Simulation summary

FeCoSi (Pnma), (010) surface, 3.7 Å film | DFT (LDA) | magnetic moment 1.1 Bohr magnetons per atom
VMo2 intermetallic (No. 12) | PBEsol+DMFT | highest long-lived on-site d-electron moment in the paramagnetic (PM) phase 0.168 Bohr magnetons | maximum short-time (τ = 0) d-shell moment 1.835 Bohr magnetons | quasiparticle mass renormalization 1.159
NbNiGe (Pnma) | WC | mean density of states in a window of roughly ±0.4 eV centred on EF 0.627 states/eV per atom
In6AlPAs6 (Imm2) | DFT-HSE06 | calculated widest band gap in the vicinity of the Fermi level 0.692 eV | calculated gap between the highest occupied and lowest unoccupied levels 0.692 eV
Mo2SeTe3 (P2/m), sheet, 1 layer | MS-PBEl (remark: doubtful: it includes the strain energy of another functional's geometry) | ΔHf -0.4 eV/atom
CdAl4As2P2S (No. 6) | DFT-HSE06 | onset of the high-absorption region (α ≥ 10/μm) 3.774 eV | 589 nm reflectivity 23.07 % | refractive index n (λ = 589 nm) 2.848 | extinction coefficient k at 589 nm 0.000 | refractive index n (λ = 193 nm) 1.992 | extinction coefficient k at 193 nm 2.696
RbGaSbH (No. 156), neutral Ne in an interstitial position, relative to the pure elements, supercell of 36 atoms | DFT-r2SCAN | ΔEf 0.6 eV
BaCuBi (P-6m2) | DFT (LDA) | mean density of states in a window of roughly ±0.4 eV centred on EF 0.374 states/eV per atom
Ti2TaMo2 (R-3m), (0001) surface, 13.9 Å film | DFT-HSE06 | calculated bandgap energy 0.0 eV
calcium magnesium antimonide (CaMgSb2) (No. 59), (100) slab, 10.9 Å thick film | HISS | calculated bandgap energy 0.0 eV
lanthanum iron silicide (LaFeSi2) (No. 63), (001) slab, 4.0 Å thick film | DFT-HSE06 (remark: doubtful: it includes the strain energy of another functional's geometry) | E_surf 1.0 J/m2
Ti4Ag3Au5 intermetallic (No. 44) | PET-OMat-S (machine-learned potential) | incompressibility 112 GPa
YIr2GaSi (P4/nmm) | PET-OMat-S (machine-learned potential) | lowest ω_opt(Γ) (< 0 if imaginary) 53.34 cm-1
potassium cadmium tin sulfide (K2CdSnS4) (No. 121), (001) slab, 6.7 Å thick film | DFT-HSE06 | calculated bandgap energy 1.6 eV; vs measured: bulk K2CdSnS4 (monoclinic): band gap = 2.2 eV
Sr4Au3Bi intermetallic (No. 139), neutral Au vacancy (8-fold site), 32-atom host supercell | OFR2 | mean density of states in a window of roughly ±0.4 eV centred on EF 0.526 states/eV per atom
huntite-type YAl3B4O12 | mBJ | calculated widest band gap in the vicinity of the Fermi level 6.914 eV | calculated gap between the highest occupied and lowest unoccupied levels 6.914 eV; vs measured: optical gap = 7.5 eV (ultraviolet transmission cutoff)
iron germanide (Fe2Ge3) (No. 116) | DFT-HSE06 | calculated widest band gap in the vicinity of the Fermi level 0.657 eV | calculated gap between the highest occupied and lowest unoccupied levels 0.657 eV
ordered ZrI0.5Br2.5 (No. 38) | r2SCAN+D3(BJ) | lattice parameter along the a axis 6.313 Å | lattice constant b 11.74 Å | lattice parameter c 7.069 Å
uranium platinum carbide (U2PtC2) (No. 139), neutral B in an interstitial position, 25-atom host supercell | DFT-PBEsol | mean density of states in a window of roughly ±0.4 eV centred on EF 1.723 states/eV per atom | spin polarization near EF 50.76 % | net μ_spin per cell 11.64 Bohr magnetons | maximum atom-resolved spin moment 1.032 Bohr magnetons
Ca8PtIn2 intermetallic (No. 12), (001) slab, 13.5 Å thick film | DFT-r2SCAN | vacuum work function 2.9 eV
Y2RuCo intermetallic (No. 123) | vdW-DF-C09 | mean density of states in a window of roughly ±0.4 eV centred on EF 0.927 states/eV per atom
Li3Ag6Au2 intermetallic (No. 12) | PET-OMAD-S (machine-learned potential) | ΔHf -0.2 eV/atom
Nb2Co3Al intermetallic (No. 194) | MACE-MPA-0 (machine-learned potential) | elastic stiffness coefficient c44 48.78 GPa | Poisson's ratio from the Hill-averaged bulk and shear moduli 0.339 | longitudinal wave velocity of the polycrystalline aggregate 6.004 km/s | vt (polycrystal) 2.961 km/s | θD from elastic constants 418.8 K
calcium cobalt vanadium oxide (CaCo3V4O12) (No. 204), neutral vanadium vacancy, 40-atom host supercell | PBEsol+SOC | mean density of states in a window of roughly ±0.4 eV centred on EF 0.549 states/eV per atom | maximum on-site orbital magnetic moment (absolute value) 0.174 Bohr magnetons
Fe3Ir intermetallic (No. 59), (100) slab, 4.0 Å thick film | PBEsol+DMFT | highest long-lived on-site d-electron moment in the paramagnetic (PM) phase 2.284 Bohr magnetons | maximum short-time (τ = 0) d-shell moment 2.649 Bohr magnetons
barium ytterbium rhenium oxide (Ba2YbReO6) (No. 225), As dopant on an O site, 1-in-24 replacement | DFT-r2SCAN (remark: doubtful: the run may have ended in a false, metastable or unconverged electronic or spin state) | mean density of states in a window of roughly ±0.4 eV centred on EF 1.008 states/eV per atom
ilmenite ZnSnO3, Be dopant on a Zn site, 1-in-8 replacement | DFT-HSE06 | calculated widest band gap in the vicinity of the Fermi level 3.518 eV | calculated gap between the highest occupied and lowest unoccupied levels 3.518 eV; vs measured: undoped ZnSnO3 (R-3): optical gap = 3.7 eV (at an unstated temperature, by optical absorption)
Bi3SeS3 (P21/m), Sb substituting for Se, 1 in 4 | DFT-PBEsol | lattice parameter along the a axis 8.768 Å | lattice constant b 3.964 Å | lattice parameter c 11.45 Å | average nearest-neighbor distance at the 6-coordinate dopant site 3.070 Å | volumetric strain based on volume per atom 1.365 %
tantalum tungsten sulfide (TaW2S6) (No. 8), sheet, 1 monolayer | EV93 | vacuum work function 5.3 eV
Fr2WOCl5 (I4mm), (100) surface, 14.3 Å film | HISS (remark: doubtful: it includes the strain energy of another functional's geometry) | E_surf 0.1 J/m2
ordered Sn0.125Ge0.125Si0.75 (No. 25), neutral Sn vacancy, 32-atom host supercell | DFT (LDA) | maximum atom-resolved spin moment 0.002 Bohr magnetons
calcium rhodium silicide (CaRh2Si2) (No. 139) | DFT-PBEsol | mean density of states in a window of roughly ±0.4 eV centred on EF 0.352 states/eV per atom